With r2SCAN meta-GGA, we obtain for Fe3ZnH (space group Pm-3m, #221) a crystallographic density D_x of 7.85 g/cc, a ΔE vs. competing phases of -14 meV per atom, a cohesive energy per atom of 3.58 eV/atom and a density of states at the Fermi energy of 0.36 per eV per atom. Calculations on Ni5HfO4(BO3)2 (space group Pnma, #62) with r²SCAN+U yield a G-modulus of 80.6 GPa and an E of 211 GPa. With DFT (PBE), we obtain for SiB2O5 (space group I-4) a heat of formation of -2.50 eV/atom. Calculations on α-La3Al11 with DFT (PBE) yield a magnetization M of 0.00 μB/atom. Calculations on pyrite-type palladium diselenide with r2SCAN meta-GGA yield a magnetization M of 0.00 μB/atom. Calculations on Bi5Se2S3I5 (space group Cm) with r²SCAN+D4 yield a crystallographic density D_x of 6.47 g/cc and a ΔE vs. competing phases of 52 meV per atom. Calculations on CsRbSc2Cl6 (space group P63/mmc) with r²SCAN+rVV10 yield a cell volume per atom of 27.0 Å³/atom. With r2SCAN meta-GGA, we obtain for U2Si (space group Pnma, #62) a crystallographic density D_x of 13.75 g/cc, a cohesive energy per atom of 5.48 eV/atom and a density of states at the Fermi energy of 1.40 per eV per atom. Calculations on Be2ZrF8 (space group I4/m, #87) with r²SCAN0 yield a heat of formation of -3.79 eV/atom. Calculations on YHSe (space group P-62m, #189) with DFT (PBE) yield a heat of formation of -1.28 eV/atom. With DFT (PBE), we obtain for TmBr3 (thulium(III) bromide) (space group R-3, #148) (remark: 4f moments left out) a magnetization M of 0.00 μB/atom. Calculations on CsCoH3 (space group P63/mmc) with r2SCAN meta-GGA yield a crystallographic density D_x of 4.24 g/cc, a ΔE vs. competing phases of -24 meV per atom, a cohesive energy per atom of 2.71 eV/atom and a density of states at the Fermi energy of 0.05 per eV per atom. With r²SCAN+rVV10, we obtain for SiC2F5 (space group P1, #1) a cell volume per atom of 13.4 Å³/atom. Calculations on VO(OH) (space group Cmc21) with r²SCAN+U+rVV10 yield a cell volume per atom of 9.2 Å³/atom. With r2SCAN meta-GGA, we obtain for CsInH4 (space group P4/mmm) a computed smallest direct gap of 2.67 eV. Calculations on NiGaO(PO4) (space group C2/c, #15) with r2SCAN meta-GGA yield a highest magnetic moment on any atom of 1.67 μB, a magnetization of 0.00 T and an energy by which FM order is favored over the best competing order of -1 meV per magnetic atom. Calculations on LiGeBO4 (space group I2_12_12_1, #24) with r2SCAN meta-GGA yield a cell volume per atom of 8.8 Å³/atom. When LiGeBO4 (Fmm2) is measured, the volume is 9.97 Å³/atom (diffraction). Calculations on CaFe2O2Se2 (space group P2_1/c, #14) with r2SCAN meta-GGA yield a crystallographic density D_x of 4.15 g/cc and a cohesive energy per atom of 4.68 eV/atom. With r²SCAN+rVV10, we obtain for CsLi3Hg2S4 (space group P3m1, #156) a heat of formation of -0.96 eV/atom. Calculations on YPoCl (space group Cmcm, #63) with r²SCAN+rVV10 yield a cell volume per atom of 32.6 Å³/atom. With DFT (PBE), we obtain for TlSrF4 (space group P4/mmm, #123) a crystallographic density D_x of 6.06 g/cc, a ΔE vs. competing phases of 48 meV per atom, a cohesive energy per atom of 4.17 eV/atom and a density of states at the Fermi energy of 0.36 per eV per atom. With r2SCAN meta-GGA, we obtain for Ba2NbN3 (space group Cmc2_1, #36) a heat of formation of -1.22 eV/atom. With r2SCAN meta-GGA, we obtain for UPt2GaGe (space group Cmme, #67) a highest magnetic moment on any atom of 2.52 μB, a magnetization of 0.00 T, an absolute value of the spin polarization at E_F of 0.0 % and an energy by which FM order is favored over the best competing order of -5 meV per magnetic atom. With DFT (PBE), we obtain for 27R-silicon carbide (space group R3m, #160) a crystallographic density D_x of 3.17 g/cc, a ΔE vs. competing phases of -204 meV per atom and a cohesive energy per atom of 6.41 eV/atom. In the lab, it shows a density of 3.21 g/cm³ (27R). In the lab, SiC (phase not stated) shows a cohesive energy of 1230 kJ/mol (298 K, enthalpy of atomization at 25 C).